SrCuSF(100) slab in P4/nmm, No. 129, 13.6 Å thick film | HSE06 hybrid DFT | calculated smallest direct gap 2.661 eV; vs measured: bulk SrCuSF (P4/nmm): band gap 3.1 eV